Simulation summary

[DFT (r2SCAN)] transjordanite (Ni2P): mass per unit volume = 7.541 g/cc, mean nearest-neighbour distance = 2.240 Å, a-axis lattice constant = 5.813 Å, cell parameter along the c axis = 3.349 Å, avg. 1NN shell distance (Ni site) = 2.448 Å [observed: density = 7.33 g/cm³ (300 K), a = 5.865 Å (Fe2P type, XRD)]
[r2SCAN+D3(BJ)] orthorhombic VAl3O4Cl4 [Fmm2, No. 42]: mass per unit volume = 3.086 g/cc, mean nearest-neighbour distance = 2.017 Å, a-axis lattice constant = 6.368 Å, cell parameter along the b axis = 7.293 Å, cell parameter along the c axis = 15.65 Å, ⟨d_NN⟩ (Al site, 4-fold coordination) = 1.915 Å
[DFT (r2SCAN)] orthorhombic Ni2RhLa2 [Immm, No. 71]: mass per unit volume = 8.465 g/cc, mean nearest-neighbour distance = 2.640 Å, a-axis lattice constant = 4.659 Å, cell parameter along the b axis = 4.922 Å, cell parameter along the c axis = 8.523 Å, ⟨d_NN⟩ (Rh site, 4-fold coordination) = 2.624 Å
[r2SCAN+rVV10] rhombohedral ZrSn2SiO6 [R3, No. 146]: mass per unit volume = 4.930 g/cc, mean nearest-neighbour distance = 1.898 Å, a-axis lattice constant = 5.089 Å, ⟨d_NN⟩ (Zr site, 6-fold coordination) = 2.075 Å
[DFT-PBEsol] tetragonal FeMn2Nb3 [P4/mmm, No. 123]: mass per unit volume = 8.872 g/cc, mean nearest-neighbour distance = 2.618 Å, a-axis lattice constant = 3.027 Å, cell parameter along the c axis = 9.076 Å, ⟨d_NN⟩ (Nb site, 8-fold coordination) = 2.621 Å
[DFT (r2SCAN)] hexagonal RuZnAs [P-62m, No. 189]: mass per unit volume = 8.985 g/cc, mean nearest-neighbour distance = 2.525 Å, a-axis lattice constant = 6.592 Å, cell parameter along the c axis = 3.556 Å, ⟨d_NN⟩ (Zn site, 11-fold coordination) = 2.801 Å
[r2SCAN+rVV10] rhombohedral GeSc2Se4 [R3m, No. 160]: mass per unit volume = 4.630 g/cc, mean nearest-neighbour distance = 2.623 Å, a-axis lattice constant = 3.810 Å, cell parameter along the c axis = 40.94 Å, avg. 1NN shell distance (Se site) = 2.686 Å
[DFT-PBEsol] trigonal Ir2Pt [P-3m1, No. 164]: mass per unit volume = 22.28 g/cc, mean nearest-neighbour distance = 2.687 Å, a-axis lattice constant = 2.731 Å, cell parameter along the c axis = 6.686 Å, ⟨d_NN⟩ (Pt site, 12-fold coordination) = 2.747 Å
[DFT (r2SCAN)] orthorhombic WTa2Ge6 [C222, No. 21]: mass per unit volume = 11.52 g/cc, mean nearest-neighbour distance = 2.638 Å, a-axis lattice constant = 4.915 Å, cell parameter along the b axis = 8.593 Å, cell parameter along the c axis = 6.697 Å, ⟨d_NN⟩ (W site, 10-fold coordination) = 2.765 Å
[DFT (r2SCAN)] monoclinic Pb2SrRb2Se4 [C2/m, No. 12]: mass per unit volume = 5.212 g/cc, mean nearest-neighbour distance = 2.958 Å, a-axis lattice constant = 18.64 Å, cell parameter along the b axis = 4.338 Å, cell parameter along the c axis = 8.831 Å, lattice angle β of the conventional cell = 118.1 °
[DFT (r2SCAN)] chalcopyrite AlCuS2 [I-42d, No. 122]: mass per unit volume = 3.497 g/cc, mean nearest-neighbour distance = 2.274 Å, a-axis lattice constant = 5.295 Å, cell parameter along the c axis = 10.48 Å, ⟨d_NN⟩ (Al site, 4-fold coordination) = 2.264 Å [observed: density = 3.45 g/cm³, a = 5.323 Å]
[DFT (r2SCAN)] orthorhombic NiRuMo2 [Cmmm, No. 65]: mass per unit volume = 10.57 g/cc, mean nearest-neighbour distance = 2.676 Å, a-axis lattice constant = 5.351 Å, cell parameter along the b axis = 7.577 Å, cell parameter along the c axis = 2.724 Å, ⟨d_NN⟩ (Ru site, 12-fold coordination) = 2.693 Å